Computed values

Calculations on Ni3SnPbS2 [R-3m] (+1% biaxial strain in the (0001) plane) with PET-MAD-S 1.6 (machine-learned potential) yield an average volume per atom of 17.3 Å3/atom.
Calculations on Na2TlBC2 [P-6m2] with PET-MAD-S 1.6 (machine-learned potential) yield a minimum optical phonon frequency ω_min at the Γ point (imaginary modes negative) of -139.0 cm-1.
Calculations on chalcopyrite MgSiN2 [I-42d] (-0.8% uniaxial strain along [001]) with DFT-PBE yield an average volume per atom of 10.8 Å3/atom.
With DFT (LDA), we obtain for CuPt-ordered In0.5Ga0.5Sb ((0001)-plane biaxial strain: +2%) a strain energy Es of 7.539 meV/atom and a half-trace of the in-plane stress tensor (compression negative) of 1.900 GPa.
Calculations on Ni3Ag2CuSn2 [Pmm2] with DFT-PBEsol yield an average volume per atom of 14.5 Å3/atom.
With optB88-vdW, we obtain for ordered Ta0.5Nb0.5Ir [P4/mmm] ((001)-plane biaxial strain: +1.6%) (remark: without LO-TO splitting) a top zone-centre optical mode of 222 cm-1.
Calculations on AgLuS2 [R-3m] with vdW-DF yield a stiffness matrix element C33 of 72.18 GPa, a stiffness matrix element C44 of 3.12 GPa and a Poisson's ratio (Hill) of 0.396.
With GLLB-SC, we obtain for ordered Hf0.5Zr0.5O2 [P2_1] a calculated smallest valence-to-conduction band gap at the same k-point of 7.348 eV.
With DFT-PBEsol, we obtain for ordered In1.5Ga0.5O3 [R3] (-3% biaxial strain parallel to (0001), zero out-of-plane strain) a half-trace of the in-plane stress tensor (compression negative) of -15.89 GPa.
With PET-OMat-S (machine-learned potential), we obtain for NiMnSSe [R3m] a stiffness matrix element C44 of 39.38 GPa, a max. Γ phonon freq. (computed cell) of 260.9 cm-1, a Poisson's ratio (Hill) of 0.293, an aggregate compressional wave velocity VP of 4.678 km/s, a transverse elastic wave velocity in the polycrystal of 2.532 km/s and a θD from the mean sound velocity of 336.6 K.
Calculations on CdGe2SnO5 [P3m1] (on the lattice of MgGe2SnO5) with rev-vdW-DF2 yield a calculated bandgap energy of 0.00 eV.
Calculations on BiSbSTe2 [Pm] ((001)-plane biaxial strain: +1.5%) with DFT-PBEsol yield a maximum first-shell Sb–neighbour separation r_max of 2.756 angstrom and a perpendicular strain ε⊥ along the (001) normal of -1.950 %.
With PET-OMAD-S (machine-learned potential), we obtain for Ti2NbVSi4 [Pmmm] a bulk modulus B0 of 151 GPa.
With DFT-PBE, we obtain for TiNb2N3 [C2/m] ((001)-plane biaxial strain: -2.4%) an a of 5.216 angstrom, a length of lattice vector b of 9.020 angstrom, a lattice parameter c of 5.460 angstrom, a ρ of 7.514 g/cm3, a mean NN distance of 2.127 angstrom and a smallest first-neighbour distance of titanium of 2.087 angstrom.
Calculations on Ca2SiO4 [P2_1/c] (-1.5% uniaxial strain parallel to [100]) with PBE+D3(BJ) yield a calculated bandgap energy of 4.95 eV.
Calculations on Ti2NbN3 [C2/m] with PET-MAD-S 1.6 (machine-learned potential) (remark: without LO-TO splitting) yield a top zone-centre optical mode of 603 cm-1.
With DFT-PBE, we obtain for ZnAl2 [I4/mmm] (under 4 GPa pressure) a minimum optical phonon frequency ω_min at the Γ point (imaginary modes negative) of 115.5 cm-1.
Calculations on Sn3MgO4 [P4mm] with r2SCAN+rVV10 yield an average volume per atom of 17.4 Å3/atom.
With DFT-r2SCAN, we obtain for CaF2-type CoSi2 (+2% uniaxial strain parallel to [111]) an average volume per atom of 12.6 Å3/atom. When unstrained CoSi2 (Fm-3m) is measured, the volume is 12.87 Å³/atom (diffraction).
Calculations on SnGeSi2O8 [P1] with DFT-r2SCAN yield a maximum first-shell O–neighbour separation r_max of 1.955 angstrom.
Calculations on PdNiSi4 [R-3m] with MACE-MPA-0 (machine-learned potential) (remark: doubtful: it relaxed to a cell whose proportions differ from the given one's by over 8%) yield an arithmetic mean of the Voigt and Reuss shear moduli of 31.36 GPa, a modulus of elasticity (Hill average) of 87.84 GPa, a stiffness matrix element C11 of 171.2 GPa, a stiffness matrix element C12 of 116.2 GPa, a stiffness matrix element C13 of 141.0 GPa and a stiffness matrix element C33 of 218.1 GPa.
With TPSS, we obtain for TaAl [R-3m] a density of states N(E) averaged over approximately EF ± 0.2 eV of 0.641 states/eV per atom and a Fermi-surface average of vF of 4.711 10⁵ m/s.
With DFT-PBEsol, we obtain for CuZnAs [F-43m] ((001)-plane biaxial strain: -1%) a density of states N(E) averaged over approximately EF ± 0.2 eV of 0.118 states/eV per atom, a strain energy Es of 0.583 meV/atom and a half-trace of the in-plane stress tensor (compression negative) of -0.506 GPa.
With PET-OMat-S+D3(BJ) (machine-learned potential), we obtain for ordered AlTe0.5Se0.5 [R3m] a minimum optical phonon frequency ω_min at the Γ point (imaginary modes negative) of 42.06 cm-1.
With DFT-PBE, we obtain for Cr3Co3B [Fd-3m] a formation enthalpy of 0.10 eV/atom.
With DFT-PBE, we obtain for VNbO4 [Pbcn] an average volume per atom of 10.9 Å3/atom.
Calculations on MnFePdNi [P4mm] ([100]–[001] shear strain: +3.38%) with DFT (LDA) yield a density of states N(E) averaged over approximately EF ± 0.2 eV of 0.822 states/eV per atom, a Fermi-surface average of vF of 3.137 10⁵ m/s, a spin polarization P close to the Fermi level of -46.27 % and a largest on-site spin moment of 3.444 μB.
With PET-MAD-S 1.6 (machine-learned potential), we obtain for wurtzite SnC (remark: doubtful: it includes the strain energy of another functional's geometry) an E − E(Imm2) of -299.2 meV/atom.
With DFT-PBE, we obtain for ordered In0.5Ga0.5Te [I222] ((100)-plane biaxial strain: +1%) an a of 6.955 angstrom, a length of lattice vector b of 8.456 angstrom, a lattice parameter c of 8.543 angstrom, a ρ of 5.814 g/cm3, a mean NN distance of 2.906 angstrom and a smallest first-neighbour distance of indium of 2.841 angstrom.
With DFT-PBEsol, we obtain for ordered Mo0.5W0.5O3 [P4mm] a formation enthalpy of -2.10 eV/atom.
Calculations on AuCu3-type YSn3 (-2.4% uniaxial strain parallel to [111]) with DFT (LDA) (remark: doubtful) yield a density of states N(E) averaged over approximately EF ± 0.2 eV of 0.489 states/eV per atom.
Calculations on RbFeF4 [P4/mmm] with DFT-r2SCAN (remark: doubtful: it includes the strain energy of another functional's geometry) yield a formation enthalpy of -2.81 eV/atom.